scrutinyite (plumbic oxide), +0.5% [100] uniaxial strain
functional: SCAN
atomic volume: 14 Å³ per atom
measured: unstrained PbO2 (Pbcn): volume = 13.49 Å³/atom (diffraction)